First-principles data

compound  space group  case  expt.  method  remark  result
Co3TlAl2  P4/mmm  on the lattice of Co3GeAl2  -  r2SCAN  -  lowest optical phonon frequency at Γ (imaginary shown as negative) 123.3 cm^-1
NaRuF6  R-3  -0.5% biaxial strain in the (0001) plane  -  MS1  -  calculated VBM–CBM gap 1.9 eV
MgHfO3  R32  -  -  LDA  -  calculated VBM–CBM gap 4.0 eV
SrSnSO6  P312  -  -  vdW-DF2  -  elastic constant C13 45.87 GPa; elastic constant C33 114.5 GPa; elastic constant C44 40.84 GPa; Hill-averaged Poisson ratio 0.290; longitudinal sound velocity vl (polycrystalline) 5.956 km s⁻¹; S-wave velocity of the polycrystalline material 3.240 km s⁻¹
Zr4CO3  Pm-3m  -  -  HISS+SOC  -  average volume per atom 12 Å³/atom
Al3GaP2As2  Amm2  +1.6% uniaxial strain along [100]  -  GFN1-xTB (tight binding)  -  average volume per atom 22 Å³/atom
ZrIr2SSe5  Cm  at 3 GPa  -  r²SCAN+rVV10  without LO-TO splitting  highest phonon wavenumber at q = 0 (without LO–TO splitting) 347 cm^-1
IrSnTe  P21/c  -  -  r2SCAN  without LO-TO splitting  highest phonon wavenumber at q = 0 (without LO–TO splitting) 222 cm^-1
NbV2C2  R-3m  -  -  PBEsol  -  formation enthalpy -0.6 eV atom⁻¹
RuAgZnSn  F-43m  -  -  r2SCAN  -  average volume per atom 16 Å³/atom
InGa3P4  P3m1  -3.6% biaxial strain in the (10-10) plane  -  r²SCAN+D3(BJ)  doubtful  ⟨ε∞⟩ 9.140; zero-frequency electronic refractive index (directional average) 3.023
YAlO3  Imma  -  -  r2SCAN  -  longest Y bond length in the first coordination shell 2.340 Å
Ag5F4Br  I4/m  -  -  HSE06  -  calculated VBM–CBM gap 1.5 eV
CdZnSSe  Pmm2  -  Cd0.5Zn0.5S0.5Se0.5 (wurtzite, P63mc): band gap = 2.45 eV (film, 300 K, optical transmission)  evGW@r²SCAN  -  calculated VBM–CBM gap 2.4 eV
WTaGe2Si2  Cm  -  -  PBEsol  -  lowest optical phonon frequency at Γ (imaginary shown as negative) 134.9 cm^-1; electron-phonon coupling parameter 0.235; electron mean free path at room temperature 12.62 nm
YRhPtAu  Pmmm  -  -  HSE06  -  formation enthalpy -0.9 eV atom⁻¹
Si3GeSn2  I-4m2  +3% biaxial strain in the (001) plane, other dimensions held  -  HSE06  -  calculated VBM–CBM gap 0.5 eV
Cs2AgIrCl6  Fm-3m  -  -  MACE-MPA-0 (machine-learned potential)  -  lowest optical phonon frequency at Γ (imaginary shown as negative) 38.87 cm^-1
Li2NaInCl6  R3  -  -  rSCAN  doubtful: it includes the strain energy of another functional's geometry  formation enthalpy -1.8 eV atom⁻¹
Ag2CrO2  P-3m1  -  -  BLYP  -  average volume per atom 14 Å³/atom
Sr3PdAl3Ge2  P-62m  on the lattice of Ca3PdAl3Ge2  -  HSE06  -  calculated VBM–CBM gap 0.0 eV
ZrHfSe2Te2  P2/m  on the lattice of ZrTiSe2Te2  -  LDA  -  average DOS within approximately ±0.2 eV of the Fermi level 0.245 states/eV per atom
InGaSbP  P4/nmm  on the lattice of InGaSbAs  -  r2SCAN  doubtful  average DOS within approximately ±0.2 eV of the Fermi level 0.341 states/eV per atom
hexagonal BaBr2  P-62m  +1.5% uniaxial strain along [1-100]  -  PBEsol  without LO-TO splitting  highest phonon wavenumber at q = 0 (without LO–TO splitting) 138 cm^-1